Computed values

## BaCoH₆Na (F4̄3m, cubic)
PBEsol, for one domain at 0 K results
unsigned longitudinal piezoelectric modulus d in the c direction: 0.0 pC/N

## CsS₂Y (P6₃/mmc, hexagonal)
DFT-HSE06 results
theoretical bandgap energy: 3.17 eV

## corundum-type dicobalt trioxide
DFT-r2SCAN results
ρ_calc: 6.54 g/cm3
formation energy with respect to competing phases: -39 meV/atom
cohesive energy: 4.92 eV per atom
measured: Co2O3 (hexagonal): density 5.18 g/cm³

## MoB₃ (molybdenum triboride) (R3̄m, rhombohedral)
DFT-r2SCAN results
magnetic moment: 0.00 Bohr magnetons per atom

## AuSbSr (P6₃/mmc, hexagonal)
r2SCAN+rVV10 results
E_form: -1.00 eV per atom

## Hf5CuSb3 (P63/mcm)
r2SCAN+rVV10 results
volume per atom: 19.8 A^3/atom

## Hg3HfSe2F6 (P-3m1)
r2SCAN+D4 results
E_form: -2.22 eV per atom

## Cd₂ISb (P4₁2₁2, tetragonal)
r2SCAN+rVV10 results
magnetic moment: 0.00 Bohr magnetons per atom

## hexagonal barium titanium trisulfide (P6₃/mmc, hexagonal)
DFT-r2SCAN results
absorption length at 30.4 nm (TDDFT): 45.1 nm
absorption length at 58.4 nm (TDDFT): 7.0 nm
reflectance at a wavelength of 30.4 nm from time-dependent density functional theory: 0.24 %
reflectance at a wavelength of 58.4 nm from time-dependent density functional theory: 22.0 %
absorption length ratio L_abs(30.4 nm)/L_abs(58.4 nm): 6.4

## CsF₆LuRb₂ (Fm3̄m, cubic)
DFT-r2SCAN results
E_form: -3.45 eV per atom

## Cl₄LiZr (P2/m, monoclinic)
HSE06+D3 results
volume per atom: 21.3 A^3/atom

## Ag₂BaSe₄Si (I222, orthorhombic)
DFT-r2SCAN results
magnetic moment: 0.00 Bohr magnetons per atom

## AuNSr₂ (Cmcm, orthorhombic)
rev-vdW-DF2 results
volume per atom: 23.2 A^3/atom
measured: volume 23.61 Å³/atom (diffraction)

## Cu₂Ni₂Sc (I4/mmm, tetragonal)
DFT-r2SCAN results
ρ_calc: 7.52 g/cm3
cohesive energy: 4.36 eV per atom
Fermi-level density of states: 0.52 per eV per atom

## BaPbSi2O6 (Cmcm)
r2SCAN, averaged at 300 K results
⟨m_h*⟩: 3.58 mₑ

## Cr₂F₃Li₇O₆ (C2/m, monoclinic)
DFT-r2SCAN results
E_form: -2.56 eV per atom

## Pb2B2O5 (P-1)
DFT-r2SCAN results
volume per atom: 14.2 A^3/atom

## BaCl₂ (barium dichloride) (P4/nmm, tetragonal)
DFT-HSE06 results
theoretical bandgap energy: 5.69 eV

## MgSe₂ (Pnnm, orthorhombic)
r2SCAN+rVV10 results
ρ_calc: 4.41 g/cm3
formation energy with respect to competing phases: 44 meV/atom
cohesive energy: 3.37 eV per atom

## Ag₂As₂Ba (I4/mmm, tetragonal)
r2SCAN, for the best-conducting or the mean polarisation results
remark: above a zero of ε1 at 0.42 eV that is too damped to count
lowest plasmon energy for the most conductive or the average polarisation: 11.85 eV

## BBe₄Sc (P6/mmm, hexagonal)
DFT-r2SCAN results
flat-surface absorptance averaged over the solar spectrum: 44 %
−Re(ε)/Im(ε) at a wavelength of 250 nm: 0.17
R(250 nm): 46 %
light transmittance τ_v of a layer of thickness 10 nm under daylight illumination: 18 %

## INbTe (R3m, rhombohedral)
r2SCAN+rVV10 with independent particles and G0W0's gap, at 1064 nm results
birefringence Δn at 1064 nm for a photon energy below the direct gap: 1.136
refractive index at 1064 nm (for photon energies below the direct gap): 4.01

## CaCN₂ (calcium carbodiimide) (R3̄m, rhombohedral)
rev-vdW-DF2 results
ρ_calc: 2.31 g/cm3
formation energy with respect to competing phases: -411 meV/atom
measured: density 2.29 g/cm³ (hexagonal, 298 K)

## Bi₅CuS₈ (C2/m, monoclinic)
DFT-HSE06 results
theoretical bandgap energy: 0.49 eV

## TlPbI₃ (thallium lead triiodide) (Cmcm, orthorhombic)
r2SCAN+rVV10 results
effective hole mass m_h* along the direction of largest mass: 1.00 mₑ
vertical energy spacing from the valence band edge to the next band below: 0.20 eV
minimum energy separation to the next conduction band for states near the CBM: 0.21 eV
smallest energy separation to the next band among states near the valence band maximum: 0.11 eV
limited conduction-band density-of-states mass: 0.50 mₑ

## Ca₂CuP₃Zn₂ (P6₃/mmc, hexagonal)
DFT-r2SCAN results
effective hole mass m_h* along the direction of largest mass: 2.55 mₑ
vertical energy spacing from the valence band edge to the next band below: 0.00 eV
minimum energy separation to the next conduction band for states near the CBM: 0.00 eV
smallest energy separation to the next band among states near the valence band maximum: 0.00 eV
N_v*K* (electrons): 4.4

## CsF3 (R-3m)
r2SCAN+rVV10 results
ε_s: 6.7

## LiBiTe2 (P4mm)
DFT-r2SCAN results
ρ_calc: 6.22 g/cm3
formation energy with respect to competing phases: 76 meV/atom
cohesive energy: 2.64 eV per atom

## I₂Nb₂P (P3̄m1, trigonal)
r2SCAN+rVV10 results
volume per atom: 25.4 A^3/atom

## B₅CK (Pnma, orthorhombic)
r2SCAN+rVV10 results
theoretical bandgap energy: 1.27 eV

## CdMg₂Y (F4̄3m, cubic)
DFT-r2SCAN results
line resistivity at 8 nm linewidth and 300 K (square cross-section, r2SCAN): 27.6 μΩ·cm

## InBF₄ (indium(I) tetrafluoroborate) (I4₁/amd, tetragonal)
r2SCAN+rVV10 results
magnetic moment: 0.00 Bohr magnetons per atom